We ran HISS on MgCoNi3O8 (R-3m, #166) (biaxial ε∥ = +3%, (11-20) plane) (remark: doubtful: the cells may differ in a second way, such as a distortion that only some of them made, so their differences needn't come from the stated change) and found that its density of states within about 0.4 eV of the Fermi energy is 0.330 states/eV per atom, its E_strained − E_unstrained is 8.408 meV/atom and its mean biaxial stress (tension positive) is 6.737 GPa.
When ZnNiO2 (R3m, #160) (parallel spins) is calculated with rev-vdW-DF2+U, the density of states within about 0.4 eV of the Fermi energy is 0.270 states/eV per atom, the electron spin polarization in an energy window around EF is -99.85 % and the largest single-site spin moment (m_max) is 1.648 μB.
When ordered NbSn1.5Ge0.5 (Fdd2, #43) (+1.2% axial strain in the [001] direction) is calculated with HSE06, the density of states within about 0.4 eV of the Fermi energy is 0.415 states/eV per atom.
When Sb6SeS5 (P1) is calculated with HSE06+D3(BJ), the density of states within about 0.4 eV of the Fermi energy is 0.053 states/eV per atom.
We ran LDA on W3VSe8 (P-6m2, #187) and found that its density of states within about 0.4 eV of the Fermi energy is 0.239 states/eV per atom, its electron spin polarization in an energy window around EF is -6.71 % and its largest single-site spin moment (m_max) is 0.675 μB.
When Cr3WTi2C6 (C2/m) is calculated with TASK, the density of states within about 0.4 eV of the Fermi energy is 0.336 states/eV per atom, the electron spin polarization in an energy window around EF is 41.03 % and the largest single-site spin moment (m_max) is 2.595 μB.
When YZnAl (P63/mmc) is calculated with TM, the density of states within about 0.4 eV of the Fermi energy is 0.564 states/eV per atom.
When SrLaAgZn (Pm, #6) (Pm-type order, 75% pairs of dissimilar atoms) is calculated with r²SCAN, the density of states within about 0.4 eV of the Fermi energy is 0.816 states/eV per atom and the total-energy difference E − E(ordered Amm2) is -9.419 meV/atom.
When AgPd3Au2Sn8 (Pm, #6) is calculated with OFR2, the density of states within about 0.4 eV of the Fermi energy is 0.369 states/eV per atom.
We ran OFR2 on Cu3Au-type PtNi3 (spin-unpolarized) and found that its density of states within about 0.4 eV of the Fermi energy is 2.012 states/eV per atom and its E − E(FM start) is 45.70 meV per Ni atom.
We ran GGA-PBEsol on LuCrO4 (I41/amd) (no spin) and found that its density of states within about 0.4 eV of the Fermi energy is 0.762 states/eV per atom and its ΔE vs. ferromagnetic start is 150.7 meV per Cr atom.
We ran r²SCAN on AgZr3C2 (P63/mmc, #194) (fixed CdZr3C2 cell) and found that its density of states within about 0.4 eV of the Fermi energy is 0.509 states/eV per atom.
When RhSn2 (Cmce) is calculated with LDA, the density of states within about 0.4 eV of the Fermi energy is 0.389 states/eV per atom.
We ran r²SCAN on Cu4SnPbS4Se2 (Cm) and found that its density of states within about 0.4 eV of the Fermi energy is 0.375 states/eV per atom.
When Ta2SnS6 (P-1, #2) is calculated with r2SCAN+D3(BJ), the density of states within about 0.4 eV of the Fermi energy is 0.307 states/eV per atom and the total-energy difference E − E(ordered C2/m) is 21.84 meV/atom.
When FeSn2 (Fddd, #70) (FM) is calculated with GGA-PBEsol, the density of states within about 0.4 eV of the Fermi energy is 0.741 states/eV per atom, the electron spin polarization in an energy window around EF is -26.17 % and the largest single-site spin moment (m_max) is 1.736 μB. When FeSn2 (C16 (CuAl2 type), I4/mcm) is measured, the ordered moment is 1.64 μB (for Fe, 5 K).
When C6H12AgN2O8 (P-1, #2) (biaxial ε∥ = -1.2%, (001) plane) is calculated with rVV10, the density of states within about 0.4 eV of the Fermi energy is 0.097 states/eV per atom, the E_strained − E_unstrained is 0.267 meV/atom and the mean biaxial stress (tension positive) is -0.361 GPa.
When ZrMn2 Laves phase (FM) is calculated with GGA-PBEsol, the density of states within about 0.4 eV of the Fermi energy is 1.282 states/eV per atom, the electron spin polarization in an energy window around EF is 12.77 % and the largest single-site spin moment (m_max) is 0.874 μB.
When TaSeS (R-3m) is calculated with rev-vdW-DF2, the density of states within about 0.4 eV of the Fermi energy is 0.479 states/eV per atom.
When ordered Y3Ru2Zn0.5Cd0.5 (P4/mmm, #123) is calculated with optPBE-vdW, the density of states within about 0.4 eV of the Fermi energy is 0.642 states/eV per atom.
We ran HSE06 on V3Te (I-42m) and found that its density of states within about 0.4 eV of the Fermi energy is 0.581 states/eV per atom.
We ran GGA-PBEsol on Ni4AgSe8 (F-43m, #216) (+0.8% axial strain in the [111] direction) and found that its density of states within about 0.4 eV of the Fermi energy is 0.587 states/eV per atom, its E_strained − E_unstrained is 0.232 meV/atom and its uniaxial normal stress (compression negative) is 0.424 GPa.
When YAl5As5Se (P1, #1) is calculated with r2SCAN+SOC, the density of states within about 0.4 eV of the Fermi energy is 0.153 states/eV per atom.
We ran MS-B86bl on Ni8B3C (P422, #89) (biaxial ε∥ = +2.4%, (110) plane) and found that its density of states within about 0.4 eV of the Fermi energy is 0.617 states/eV per atom.
We ran EV93 on CuCo5Ge3 (P63/mcm, #193) and found that its density of states within about 0.4 eV of the Fermi energy is 0.786 states/eV per atom, its electron spin polarization in an energy window around EF is -20.43 % and its largest single-site spin moment (m_max) is 0.921 μB.
When ZrNbGaC (P3m1, #156) (P3m1-type order, 33% pairs of dissimilar atoms) is calculated with HSE06, the density of states within about 0.4 eV of the Fermi energy is 0.267 states/eV per atom.
We ran GGA-PBEsol on Ti4InAs3 (P63/mmc, #194) and found that its density of states within about 0.4 eV of the Fermi energy is 0.618 states/eV per atom, its modulus of rigidity (Hill average) is 58.73 GPa, its E_Hill is 149.7 GPa, its elastic constant C11 is 166.3 GPa, its elastic constant C12 is 76.09 GPa and its elastic constant C13 is 86.72 GPa.
We ran optB88-vdW on Mg4Cd2STe5 (P3m1, #156) and found that its density of states within about 0.4 eV of the Fermi energy is 0.180 states/eV per atom.
We ran HSE06 on VAu4 (C2/m) (+1% biaxial strain in the (100) plane) and found that its density of states within about 0.4 eV of the Fermi energy is 0.231 states/eV per atom, its largest single-site spin moment (m_max) is 2.565 μB, its E_strained − E_unstrained is 1.393 meV/atom and its mean biaxial stress (tension positive) is 1.398 GPa. In experiments on unstrained VAu4 (I4/m), the ordered moment is 1 μB (for V, pulsed-field magnetization).
When ordered NbTe0.25S1.75 (P3m1, #156) (shear strain of +2.25% between the [11-20] and [0001] directions) is calculated with rev-vdW-DF2, the density of states within about 0.4 eV of the Fermi energy is 0.537 states/eV per atom, the E_strained − E_unstrained is 0.519 meV/atom and the σ_shear is 0.365 GPa.
When La4Sc4Ge4CN (Cmmm) is calculated with WC, the density of states within about 0.4 eV of the Fermi energy is 0.508 states/eV per atom.
We ran vdW-DF-cx on Ga2AlN2Sb (P63mc, #186) (at a pressure of 0.5 GPa) (remark: doubtful) and found that its density of states within about 0.4 eV of the Fermi energy is 0.194 states/eV per atom.